First-principles data

Cr3Rh7 (C2/m) by DFT (PBEsol) (remark: not the ground state) → formation energy from the elements -0.1 eV/atom
Co2Ti (I4_1/amd) by DFT-LDA → density of states N(E) averaged over approximately EF ± 0.4 eV 1.126 states/eV per atom
ordered Sn0.25Ge0.75 (P-4m2) by DFT (PBEsol) → frequency of the lowest Γ-point optical mode (negative values denote imaginary frequencies) 61.13 1/cm
PdTiSi2 (Pmmm) by PET-OMat-S (machine-learned potential) → B0 142 GPa
arsenic trisulfide (As2S3) (P-1), uniaxial [010] strain of +1% by r²SCAN+D3(BJ) (remark: doubtful) → electron band mass 0.92 m_e
ZnCdSSe (P6_3mc) by HSE06 hybrid DFT → density ρ 4.937 g/cm3, mean nearest-neighbor separation 2.426 Å, unit-cell edge length a 4.093 Å, average distance from the Cd site to its 4 nearest neighbors 2.562 Å
Zn5Hg3S6Se2 (P3m1), ε_biax = +1.6% in the (0001) plane, all other strains zero by r2SCAN meta-GGA → mean nearest-neighbor separation 2.426 Å, minimum first-shell distance around Se 2.455 Å, longest Se bond length in the first coordination shell 2.638 Å
CdPbSe2 (P4/mmm) by r2SCAN meta-GGA → density of states N(E) averaged over approximately EF ± 0.2 eV 0.132 states/eV per atom
lithium hexafluoroplumbate (Li2PbF6) (P-31m) by BLYP → C33 81.57 GPa, C44 34.39 GPa, Poisson's ratio (Voigt–Reuss–Hill average) 0.262, polycrystalline longitudinal elastic wave velocity vl 4.149 km/s, transverse elastic wave velocity in the polycrystal 2.356 km/s, Debye temperature from elastic constants 335.6 K
Sc3As2S (P-3m1) by r2SCAN meta-GGA → formation energy from the elements -1.8 eV/atom
Au2SnBi (Cm) by DFT (PBEsol) → volume 24 Å^3/atom
antimony pentoxide (Sb2O5) (C2/c) by r2SCAN meta-GGA → volume 12 Å^3/atom [expt.: volume = 11.37 Å³/atom (diffraction)]
ZnLiBN2 (I-4m2) by DFT-LDA → volume 12 Å^3/atom
Co7Mo (P-6m2) by r2SCAN meta-GGA (remark: doubtful) → polycrystalline longitudinal elastic wave velocity vl 5.798 km/s, transverse elastic wave velocity in the polycrystal 2.978 km/s, Debye temperature from elastic constants 444.8 K
MoTa8 (I4/mmm) by SevenNet-l3i5 (machine-learned potential) → G_Hill 29.38 GPa, Young's modulus E in the Hill approximation 84.12 GPa, C11 248.2 GPa, C12 182.7 GPa, C13 183.1 GPa, C33 249.2 GPa
NpSe2 (P4/nmm) by mBEEF → net spin moment 1.3 μ_B/atom
In2Au2Co (P3m1) by PBEsol+DMFT → max. long-lived d moment (PM state) 0.684 Bohr magnetons, max. instantaneous d moment 1.508 Bohr magnetons, QP mass enhancement 1.794
HgCd5S3Te3 (Cm), (001)-plane biaxial strain: -1.6% by Stillinger-Weber (force field) → volume 29 Å^3/atom
ZnHg3STe3 (R3m) by PET-OMat-S (machine-learned potential) → G_Hill 14.19 GPa, Young's modulus E in the Hill approximation 37.82 GPa, C11 62.20 GPa, C12 28.61 GPa, C13 22.43 GPa, C33 67.63 GPa
SnAlNb6C2 (Fm-3m) by optB88-vdW (remark: doubtful: it includes the strain energy of another functional's geometry) → formation energy from the elements -0.1 eV/atom
NiVO4 (C2/m) by DFT-LDA → density of states N(E) averaged over approximately EF ± 0.4 eV 0.391 states/eV per atom, spin polarization P close to the Fermi level 21.64 %, largest on-site spin moment 0.408 Bohr magnetons
AlIrTcTa (P4_2/mmc) by PET-OMAD-S (machine-learned potential) → frequency of the lowest Γ-point optical mode (negative values denote imaginary frequencies) 104.6 1/cm
Ru4Nb4CN3 (P-1) by rev-vdW-DF2 → density of states N(E) averaged over approximately EF ± 0.4 eV 0.653 states/eV per atom
Rb2KCs3O6 (Imm2), (001)-plane biaxial strain: +1.2% by N12 → hole eff. mass (directional harmonic avg.) 2.593 m_e